Calculated properties

| Crystal | Symmetry | System | Theory | Calculated energy band gap [eV] | expt. |
|---|---|---|---|---|---|
| tetragonal ZrGeO4(0 0 1) surface | I41/a | 10.7 Å thick film | PBE0@PBE | 6.33 | - |
| orthorhombic sodium lithium aluminum selenide (NaLiAl2Se4) | C2221 | - | HSE06@PBE | 3.55 | - |
| rhombohedral magnesium mercury zinc telluride (Mg2HgZn2Te5) | R3m | (11-20) surface, 9.0 Å thick film | PBEsol+D3(BJ) | 1.90 | - |
| rhombohedral Ca2MgP2O8 | R-3m | - | PBE | 4.69 | - |
| hexagonal CdTe(11-20) surface | - | 11.7 Å thick film | HSE06@PBE | 2.03 | CdTe (P63mc): band gap 1.47 eV (film, UV-Vis absorption) |
| monoclinic Na2LiN3C3O3 | Cm | - | HSE06@PBE | 5.92 | - |
| monoclinic tantalum oxide (Ta2O5) | C2/m | - | PBE0@PBE | 5.65 | Ta2O5 (phase not stated): band gap 4.2 eV (300 K) |
| Zr3TaC4 | Pm-3m | - | LAK | 0.00 | - |
| Sb4Se3Te3 | Pm | sheet, 2 layers | PBE+D3(BJ) | 0.38 | bulk Sb2Se1.5Te1.5 (alloy): optical gap 0.09 eV (optical properties) |
| CoAgAl2 | P4/mmm | (110) surface, 6.0 Å film | LDA | 0.00 | - |
| YLu2ScO6 | R3 | - | HSEsol | 5.83 | - |
| ZrTiO4 | Pmc21 | - | HSE06 | 4.33 | ZrTiO4 (alloy, Pbcn): band gap 3.65 eV (diffuse reflectance at room temperature) |
| cubic perovskite BaSnO3 | - | - | HSE03 | 2.78 | band gap 3.17 eV (cubic perovskite, single crystal, 5 K, optical absorption) |
| MgZn7S8 | P3m1 | - | PBE0@PBE | 4.09 | - |
| tetragonal CsHF2(1 0 0) surface | - | 15.3 Å thick film | HSE06@PBE | 8.42 | - |
| orthorhombic sodium lanthanum titanium oxide (NaLaTi2O6) | Cmmm | - | HSEsol | 3.03 | - |